Crystal, Space group, Case, Theory, Remark, E_vac − E_VBM [eV], expt.
CuI, "P3m1, no. 156", "2D form, 1 layer", DFT-LDA, -, 4.8, CuI (F-43m): ionisation energy = 6 eV (photoemission threshold)
wurtzite CdSe (10-10), "P63mc, no. 186", 11.2 Å film, DFT (PBE), -, 5.6, CdSe (P63mc): ionisation energy = 6.6 eV (photoemission threshold)
B1 KF (001), -, 8.1 Å film, PBE0@PBE, -, 8.2, KF (Fm-3m): ionisation energy = 10.44 eV (photoelectric threshold)
Hf2ZrS3Se3, -, "neutral Se monovacancy (VSe) (next to 1 Hf and 2 Zr) in a sheet, 27-atom cell", hybrid DFT (HSE06), "doubtful: the k-mesh, or the interpolation on it, may be too coarse", 5.1, -
SnGe4SeTe4 (11-20), "R3m, no. 160", 6.3 Å film, DFT (r2SCAN), -, 5.1, -
InGaN2 (11-20), "R3m, no. 160", 8.5 Å film, HSE06@PBE, -, 6.1, -
ZnGeN2 (11-20), "P3m1, no. 156", 9.6 Å film, DFT (PBE), -, 5.1, -
InAl3As4 (010), "Cm, no. 8", 6.1 Å film, DFT-LDA, -, 5.4, -
CuPt-ordered InGaSb2 (11-20), -, 8.9 Å film, MS2, -, 4.7, -
KNaF2 (11-20), "R-3m, no. 166", 3.5 Å film, DFT (PBEsol), -, 6.1, -
WMoO6, Pm, "sheet, 2 layers", HSE06@PBE, doubtful, 8.8, -
2H-MoTe2, P63/mmc, "sheet, 1 layer", HSE03, -, 5.1, "MoTe2 (P63/mmc): ionisation energy = 4.9 eV ((0001) face, photoemission)"